DFT (PBE) predicts that B2 CoFe (space group Pm-3m) (+2.4% axial strain along [001] at fixed cross-section) has a net magnetization of 2.28 Bohr magnetons per atom. In experiments on unstrained CoFe (Pm-3m), the saturation moment per atom is 2.42 μB (ordered alloy). DFT (PBE) predicts that ordered Cd<sub>0.5</sub>Zn<sub>0.5</sub>O (space group Pmc2<sub>1</sub>) has a volume of 14.6 Å³ per atom. DFT (PBE) predicts that Co<sub>3</sub>NiSi<sub>8</sub> (space group R-3m) ((0001) biaxial strain, ε = +1%) has an electronic DOS in a window of about ±0.4 eV centered on the Fermi energy of 0.286 states/eV per atom, an E(ε) − E(0) of 2.417 meV atom⁻¹ and an average of the two in-plane principal stresses (tension taken as positive) of 3.202 GPa. PBE+D4 predicts that a sheet of CaZnCl4 (+1.5% biaxial strain in its plane) has an ionization potential (IP) of 8.05 eV. DFT (PBE) predicts that NbMo<sub>3</sub>S<sub>8</sub> (space group P-6m2) ((0001) biaxial strain, ε = +3%) (remark: doubtful) has an electronic DOS in a window of about ±0.4 eV centered on the Fermi energy of 0.197 states/eV per atom. BLYP predicts that Co<sub>3</sub>NiGe<sub>4</sub> (space group R3) ((0001) biaxial strain, ε = +0.8%) has a volume of 14.2 Å³ per atom. WC predicts that AgAl<sub>5</sub> (space group Pmmn) (at a pressure of 1.5 GPa) has an electronic DOS in a window of about ±0.4 eV centered on the Fermi energy of 0.396 states/eV per atom. MACE-MPA-0 (machine-learned potential) gives Ba<sub>2</sub>SnTaO<sub>6</sub> (space group P4/mmm) (remark: without LO-TO splitting) a highest-frequency Γ mode without LO–TO splitting of 554 cm⁻¹. HSE06@PBE predicts that LiSbZr2O6 (space group C2/m) has a computed direct band gap of 3.760 eV. DFT (PBEsol) gives Li2TaNbO6 (space group R3) (+2.4% uniaxial strain along [0001]) a cell parameter a of 5.101 Å, a c of 14.12 Å, a density of 6.009 g/cm³, a mean distance to the closest neighbouring atom of 1.929 Å, a shortest bond length from Ta to its first coordination sphere of 1.904 Å and a first-shell Ta bond distance (max.) of 2.098 Å. HSE06@PBE predicts that 1T-SnSe2 (space group P-3m1) (-1% uniaxial strain along [1-100]) has a computed bandgap of 0.87 eV. In the lab, unstrained SnSe2 (P-3m1) shows a band gap of 1.02 eV. DFT (PBE) gives cubic BaZrO<sub>3</sub> (remark: without LO-TO splitting) a highest-frequency Γ mode without LO–TO splitting of 476 cm⁻¹. In experiments on BaZrO3 (Pm-3m), the highest zone-centre phonon is 516 cm⁻¹ (cubic perovskite, single crystal, infrared reflectivity with Kramers-Kronig analysis). RPBE gives M'-YTaO4 (space group P2/c) a direction-averaged hole mass m<sub>h</sub> (harmonic mean) of 1.968 mₑ. DFT (PBE) predicts that ordered MnSe<sub>0.25</sub>Te<sub>0.75</sub> (space group P4mm) ((001) biaxial strain, ε = -1%) has a net magnetization of 0.00 Bohr magnetons per atom. DFT (PBE) gives Pb<sub>2</sub>OTe (space group R-3m) a density of 9.046 g/cm³, a mean distance to the closest neighbouring atom of 2.847 Å, a cell parameter a of 4.142 Å, a c of 20.68 Å and an avg. NN distance at the Pb site (3 neighbors) of 2.728 Å. DFT (PBEsol) gives Ga<sub>3</sub>AsSb<sub>2</sub> (space group I-4m2) (uniaxial strain ∥ [001]: +2.4%) a volume of 26.8 Å³ per atom. PBE+D4 predicts that zinc-blende InP (space group F-43m) has a direction-averaged hole mass m<sub>h</sub> (harmonic mean) of 0.122 mₑ. Experiment gives it a hole mass of 0.4 m_e (298 K). GW (G₀W₀@PBEsol) predicts that cubic LaAlO<sub>3</sub> has a computed bandgap of 4.79 eV. As measured, LaAlO3 (perovskite) has a band gap of 5.6 eV (d-state bandgap). DFT (PBEsol) predicts that B1 NaCl (uniaxial strain ∥ [111]: -3%) (remark: without LO-TO splitting) has a highest-frequency Γ mode without LO–TO splitting of 177 cm⁻¹. When NaCl (Fm-3m) is measured, the highest zone-centre phonon is 164 cm⁻¹ (film, far-infrared transmission). PET-OMat-S (machine-learned potential) gives TlLuTe<sub>2</sub> (space group R-3m) (same cell size and shape as TlSbTe<sub>2</sub>) a C<sub>44</sub> of 22.57 GPa, a ν (Hill average) of 0.244, a longitudinal wave velocity of the polycrystalline aggregate of 2.648 km/s, a polycrystalline transverse sound velocity of 1.541 km/s and an elastic Debye temperature θ<sub>D</sub> of 155.6 K. r2SCAN meta-GGA gives RuPBr (space group P-6m2) (at a pressure of 1 GPa) a net magnetization of 0.63 Bohr magnetons per atom. r2SCAN meta-GGA predicts that TaWMo<sub>2</sub>Te<sub>8</sub> (space group P3m1) has an electronic DOS in a window of about ±0.4 eV centered on the Fermi energy of 0.233 states/eV per atom. PET-OMAD-S (machine-learned potential) gives Zr<sub>2</sub>SiGe<sub>3</sub>N<sub>8</sub> (space group Cm) a formation enthalpy of -0.63 eV/atom. DFT (PBEsol) predicts that Rh<sub>3</sub>Pb<sub>2</sub>Se<sub>2</sub> (space group R-3m) (at a pressure of 8 GPa) has a cell parameter a of 5.601 Å, a c of 14.04 Å, a density of 11.50 g/cm³, a mean distance to the closest neighbouring atom of 2.518 Å, a shortest bond length from Rh to its first coordination sphere of 2.396 Å and a first-shell Rh bond distance (max.) of 2.396 Å. In experiments on Rh3Pb2Se2 (R-3m) at ambient pressure, a = 5.721 Å (293 K, X-ray diffraction) and the density is 10.63 g/cm³ (directly measured, not X-ray).